DFT results

With PET-OMat-S (machine-learned potential), we obtain for MgHgZn2S4 [P3m1, No. 156] a GH of 23.13 GPa, an isotropic Young's modulus in the Voigt–Reuss–Hill (VRH) scheme of 61.37 GPa, an elastic stiffness c11 of 88.40 GPa, an elastic stiffness c12 of 43.54 GPa, an elastic stiffness c13 of 39.00 GPa and an elastic stiffness c33 of 112.2 GPa. Calculations on InAlBAs3 [Pmn21, No. 31] with DFT-PBEsol yield a V/N of 20.8 Å^3/atom. Calculations on NaAgAl2S2Te2 [C2, No. 5] with DFT (LDA) yield an effective mass of electrons of 0.21 m_0. Calculations on Ta4W [R-3m, No. 166] (-4.5% [11-20] uniaxial strain) with MACE-MPA-0 (machine-learned potential) yield a lowest ω_opt(Γ) (< 0 if imaginary) of 115.3 1/cm. Experiment gives AlYO3 (Pnma) a refractive index of 1.97 (mean index) and a size of the birefringence of 0.017 (single crystal, at 589 nm). Experiment gives AlYO3 (orthorhombic distorted perovskite (Pbnm), Pnma) an electronic permittivity of 3.625 (single crystal, along b, 300 K, spectroscopic ellipsometry). Calculations on AlYO3 [R-3] with DFT-PBEsol yield a lowest ω_opt(Γ) (< 0 if imaginary) of 177.7 1/cm, a mean electronic dielectric constant ε∞ of 4.005, an orientationally averaged refractive index in the long-wavelength limit of 2.001 and a double refraction (ne − no) of -0.041. Calculations on BeCd4Se3Te2 [Imm2, No. 44] (under an applied pressure of 2 GPa) with DFT-HSE06 (remark: without LO-TO splitting) yield a highest optical phonon frequency at Γ of 458 1/cm. With PET-OMat-S (machine-learned potential), we obtain for SrBaTi2N4 [P4mm, No. 99] a K0 of 111 GPa. Calculations on Si2SnGe [Cc, No. 9] (+2% [001] uniaxial strain) with DFT-r2SCAN yield a V/N of 24.3 Å^3/atom. With MACE-MPA-0 (machine-learned potential), we obtain for GaAl2N3 [P-3m1] (+1% uniaxial strain along [11-20]) a strain energy of 1.055 meV atom⁻¹ and a longitudinal stress in uniaxial tension (+) or compression (−) of 3.792 GPa. As measured, unstrained Ni (phase not stated) has a band gap of 0 eV (a metal, no gap). Calculations on hcp Ni (shear strain of +1.5% between the [1-100] and [11-20] directions) with DFT-HSE06 (remark: doubtful: the cell isn't fully relaxed) yield a calculated Eg of 0.00 eV. Calculations on LiGa3As2Te2 [P-4m2] with SCAN+rVV10 yield a ΔEf of -0.48 eV atom⁻¹. Calculations on Ta4MoC4 [I4/m, No. 87] with DFT-HSE06 yield a lowest ω_opt(Γ) (< 0 if imaginary) of 143.7 1/cm.